Within DFT (r2SCAN), AlB2-type YB2 (P6/mmm) (-2% biaxial strain in the (0001) plane) is found to have a theoretical band gap of 0.00 eV. Measurements on unstrained YB2 (P6/mmm) find a band gap of 0 eV (metallic, no gap). GeSiO4 (Cmmm) (+3% biaxial strain in the (001) plane) was studied in PBE0@PBE, where its theoretical band gap equals 5.44 eV. anatase-type SnO2 (I41/amd) (-1% uniaxial strain along [110]) was studied in GW (G₀W₀@PBE), where its theoretical band gap equals 3.15 eV. Measurements on unstrained SnO2 (rutile, P42/mnm) find a band gap of 3.5 eV. Ga5AlP3As3 (Cm, #8) (+2% [100] uniaxial strain, lateral dimensions fixed) was studied in HSE06@PBE, where its theoretical band gap equals 1.76 eV. Within hybrid DFT (HSE06), YSc2InN4 (Pmm2, #25) ((001) biaxial strain, ε = +2%) is found to have a theoretical band gap of 1.80 eV. Li2MnTa3O8 (R3m, #160) was studied in rSCAN, where its theoretical band gap equals 0.00 eV. BaHfInSi2 (Cmmm, #65) was studied in DFT-PBEsol, where its theoretical band gap equals 0.00 eV. Within DFT-PBEsol, AuCo4GaS8 (F-43m, #216) (under 8 GPa pressure) is found to have a theoretical band gap of 0.50 eV. Within DFT (LDA), Pd (Fm-3m) is found to have a theoretical band gap of 0.00 eV. Experimentally, it has a band gap of 0 eV (a metal, no gap). AgInSTe (Cc, #9) (P1 ordered phase, 67% dissimilar pairs) was studied in PBE0@PBE, where its theoretical band gap equals 1.61 eV. Within PBE+D3, NaHZnP2O7 (P-1) is found to have a theoretical band gap of 4.54 eV. Within HSE06@PBE, wurtzite ZnTe (P6_3mc, #186) is found to have a theoretical band gap of 1.94 eV. Experiment gives ZnTe (P63mc) a band gap of 2.3 eV (nanostructure, micro-photoluminescence of single nanowires at room temperature).